Computed values

Crystal	Space group	Functional	Remark	Result	observed
TiPt2	Immm	the RPA on formation and cohesion (on r2SCAN's orbitals)	from hcp Ti	RPA formation energy -0.90 eV atom⁻¹	-
L12 MnPt3	Pm-3m	the RPA on formation and cohesion (on r2SCAN's orbitals)	from α-Mn	RPA formation energy -0.51 eV atom⁻¹	-
alpha-boron oxide	-	the RPA on formation and cohesion (on r2SCAN's orbitals)	-	RPA formation energy -2.58 eV atom⁻¹; cohesive energy in the random-phase approximation 6.29 eV atom⁻¹	formation enthalpy -1273.5 kJ/mol, or -2.6398 eV/atom (hexagonal, 298 K), cohesive energy 6.4718 eV per atom (hexagonal, 0 K)
BaCa2Ti2H14 (barium calcium titanium hydride)	I4/mmm, tetragonal	the RPA on formation and cohesion (on r2SCAN's orbitals)	from hcp Ti	RPA formation energy -0.51 eV atom⁻¹	-
Ta3V7Si6 (tantalum vanadium silicide)	P-62m, hexagonal	the RPA on formation and cohesion (on r2SCAN's orbitals)	-	RPA formation energy -0.54 eV atom⁻¹	-
Sr2BeO3 (strontium beryllium oxide)	C2/c, monoclinic	the RPA on formation and cohesion (on r2SCAN's orbitals)	-	RPA formation energy -2.95 eV atom⁻¹; cohesive energy in the random-phase approximation 5.22 eV atom⁻¹	-
Co3Ga intermetallic	P6_3/mmc, hexagonal	the RPA on formation and cohesion (on r2SCAN's orbitals)	from ferromagnetic hcp Co	RPA formation energy -0.034 eV atom⁻¹	-
TiFeCoSi	F-43m	the RPA on formation and cohesion (on r2SCAN's orbitals)	from hcp Ti and ferromagnetic hcp Co	RPA formation energy -0.486 eV atom⁻¹	-
Ag2MgSiTe4	I-42m, tetragonal	the RPA on formation and cohesion (on r2SCAN's orbitals)	-	RPA formation energy -0.34 eV atom⁻¹; cohesive energy in the random-phase approximation 2.86 eV atom⁻¹	-
Ga2Hf5N3 (gallium hafnium nitride)	R-3m, rhombohedral	the RPA on formation and cohesion (on r2SCAN's orbitals)	-	RPA formation energy -1.25 eV atom⁻¹; cohesive energy in the random-phase approximation 6.40 eV atom⁻¹	-
ZnSnF6	R-3	the RPA on formation and cohesion (on r2SCAN's orbitals)	from white Sn	RPA formation energy -2.62 eV atom⁻¹	-
rock-salt ZrN	Fm-3m	the RPA on formation and cohesion (on r2SCAN's orbitals)	from hcp Zr	RPA formation energy -1.846 eV atom⁻¹	formation enthalpy -87 kcal/mol (298 K)
antiperovskite Ni3InN	-	the RPA on formation and cohesion (on r2SCAN's orbitals)	from fcc In	RPA formation energy -0.097 eV atom⁻¹	-
Ti2NbC (titanium niobium carbide)	C2/m, monoclinic	the RPA on formation and cohesion (on r2SCAN's orbitals)	from hcp Ti	RPA formation energy -0.44 eV atom⁻¹	-
Mg2BN2Br	C2/c, monoclinic	the RPA on formation and cohesion (on r2SCAN's orbitals)	-	RPA formation energy -1.26 eV atom⁻¹; cohesive energy in the random-phase approximation 4.43 eV atom⁻¹	-
PbCl2-type barium bromide chloride	Pnma, orthorhombic	the RPA on formation and cohesion (on r2SCAN's orbitals)	-	RPA formation energy -2.71 eV atom⁻¹; cohesive energy in the random-phase approximation 4.09 eV atom⁻¹	-
ZrTiAs (zirconium titanium arsenide)	I4/mmm, tetragonal	the RPA on formation and cohesion (on r2SCAN's orbitals)	from hcp Zr, hcp Ti and grey As	RPA formation energy -1.05 eV atom⁻¹	-
Ag3AsS3 (silver thioarsenite)	R3c, rhombohedral	the RPA on formation and cohesion (on r2SCAN's orbitals)	from grey As	RPA formation energy -0.15 eV atom⁻¹	formation enthalpy -111.3 kJ/mol (powder, 298 K, high-temperature reaction calorimetry)
BaTiN2 (barium titanium nitride)	P4/nmm, tetragonal	the RPA on formation and cohesion (on r2SCAN's orbitals)	from hcp Ti	RPA formation energy -1.38 eV atom⁻¹	-
CaRu3B2 (calcium ruthenium boride)	P6/mmm, hexagonal	the RPA on formation and cohesion (on r2SCAN's orbitals)	-	RPA formation energy -0.19 eV atom⁻¹; cohesive energy in the random-phase approximation 5.60 eV atom⁻¹	-
LaRu2Si2 (lanthanum ruthenium silicide)	I4/mmm, tetragonal	the RPA on formation and cohesion (on r2SCAN's orbitals)	-	RPA formation energy -0.82 eV atom⁻¹	-
TaMoB2 (tantalum molybdenum boride)	Amm2, orthorhombic	the RPA on formation and cohesion (on r2SCAN's orbitals)	-	RPA formation energy -0.69 eV atom⁻¹; cohesive energy in the random-phase approximation 7.09 eV atom⁻¹	-
V3GaC2 (vanadium gallium carbide)	P6_3/mmc, hexagonal	the RPA on formation and cohesion (on r2SCAN's orbitals)	-	RPA formation energy -0.56 eV atom⁻¹	-
LaZnAl intermetallic	C2/m, monoclinic	the RPA on formation and cohesion (on r2SCAN's orbitals)	-	RPA formation energy -0.455 eV atom⁻¹	-